Volume: calculated and measured

C6H7BrClN (P-1). Experiment gives 11.65 Å³/atom (153 K, diffraction) and 12.32 Å³/atom (293 K, diffraction). Calculations give 11.32 Å³/atom with r²SCAN+rVV10.

K3Bi2(PO4)3 (C2/c). Measurements give 14.39 Å³/atom (293 K, diffraction). Calculations give 14.23 Å³/atom with DFT-r2SCAN.

Ba2MgB6O12 (R-3). Experiment gives 11.57 Å³/atom (293 K, diffraction). Calculations give 11.44 Å³/atom with DFT-r2SCAN, 12.02 Å³/atom with SevenNet-0 (machine-learned potential), 12 Å³/atom with DFT-PBE, 12.14 Å³/atom with MACE-MPA-0 (machine-learned potential) and 11.63 Å³/atom with DFT-HSE06.

C10H8N2S2 (C2221). Measurements give 11.14 Å³/atom (120 K, diffraction). Calculations give 10.7 Å³/atom with r²SCAN+rVV10.

C3H5N3O4S (P-1). In the lab it is 10.46 Å³/atom (288 K, diffraction). Calculations give 9.82 Å³/atom with r²SCAN+rVV10.

Ba2Re6S11 (R-3c). Measurements give 20.41 Å³/atom (diffraction) and 20.44 Å³/atom (diffraction). Calculations give 20.86 Å³/atom with DFT-r2SCAN.

KCuHfF7 (Cmcm). Measurements give 13.37 Å³/atom (diffraction). Calculations give 13.2 Å³/atom with r²SCAN+U and 13.24 Å³/atom with DFT-r2SCAN.

CrCoGe (P63/mmc). Experiment gives 12.43 Å³/atom (300 K, diffraction). Calculations give 13.12 Å³/atom with DFT-HSE06, 12.52 Å³/atom with DFT-PBE, 12.17 Å³/atom with PET-OMat-S (machine-learned potential), 11.4 Å³/atom with DFT (LDA) and 12.48 Å³/atom with DFT-r2SCAN.

lacunar spinel GaMo4S8 (F-43m). Experiment gives 17.77 Å³/atom (diffraction). Calculations give 17.72 Å³/atom with r²SCAN+D3, 17.76 Å³/atom with DFT-HSE06, 18.18 Å³/atom with DFT-PBE, 16.97 Å³/atom with DFT (LDA) and 17.76 Å³/atom with PBE0.

KNaPt(CN)4·3H2O (Cc). Measurements give 13.18 Å³/atom (diffraction). Calculations give 12.36 Å³/atom with r²SCAN+rVV10.

NaBa2Cu3O6 (Fmmm). Experiment gives 14.46 Å³/atom (diffraction). Calculations give 14.36 Å³/atom with DFT-r2SCAN.

KSbB2O6 (Cc). Measurements give 12.15 Å³/atom (293 K, diffraction). Calculations give 12.19 Å³/atom with the RPA on the volume (on r²SCAN's orbitals), 12.97 Å³/atom with DFT-PBE, 12.52 Å³/atom with DFT-HSE06 and 12.32 Å³/atom with DFT-r2SCAN.

C6H2B2Cl2O4 (P-1). Measurements give 13.04 Å³/atom (100 K, diffraction). Calculations give 13.51 Å³/atom with HSE06+D3, 11.81 Å³/atom with DFT (LDA), 12.79 Å³/atom with r²SCAN+D3(BJ), 12.84 Å³/atom with r²SCAN+D4 and 13.32 Å³/atom with vdW-DF2.

BIBO (BiB3O6). Experiment gives 11.13 Å³/atom (diffraction). Calculations give 10.51 Å³/atom with DFT (LDA), 12.42 Å³/atom with DFT-PBE, 11.83 Å³/atom with PBE0, 11.37 Å³/atom with DFT-r2SCAN and 11.16 Å³/atom with SCAN.

C6H9N3OS (P21/c). Measurements give 9.88 Å³/atom (293 K, diffraction). Calculations give 9.44 Å³/atom with r²SCAN+rVV10.

quadruple perovskite CaCu3Mn4O12 (Im-3). Experiment gives 9.49 Å³/atom (diffraction). Calculations give 10.09 Å³/atom with PET-OMat-S (machine-learned potential), 9.26 Å³/atom with DFT-r2SCAN, 9.5 Å³/atom with DFT-PBE and 9.33 Å³/atom with r²SCAN+U.